Computed values

Sc2GaAlO6 [R3]; DFT (PBEsol); mean atomic volume 10.3 Å^3/atom
rock-salt ZnO [Fm-3m]; DFT (PBE); mean atomic volume 10.1 Å^3/atom; vs measured: ZnO (P63mc): volume 11.80 Å³/atom (diffraction)
rhombohedral CdZnTe$_2$ [R3m], uniaxial strain ∥ [11$\bar{2}$0]: +1%; DFT (PBE); mean atomic volume 32.9 Å^3/atom
AlInGa6As8 [No. 121], uniaxial [100] strain of -1%; DFT-LDA; mean atomic volume 22.7 Å^3/atom
double perovskite Sr$_2$NiWO$_6$ [I4/m]; DFT (PBEsol); mean atomic volume 12.0 Å^3/atom; vs measured: volume 12.22 Å³/atom (diffraction)
tetragonal Ag$_2$CuAl$_9$ [P4/mmm], (001) plane strained biaxially by +1.6%; DFT (PBEsol); mean atomic volume 16.2 Å^3/atom
rhombohedral Ca$_3$AsPO$_8$ [R3m]; SevenNet-0 (machine-learned potential); mean atomic volume 12.5 Å^3/atom
trigonal AgAuBr$_2$ [P3m1], external pressure of 1.5 GPa; PBE+D3(BJ); mean atomic volume 24.9 Å^3/atom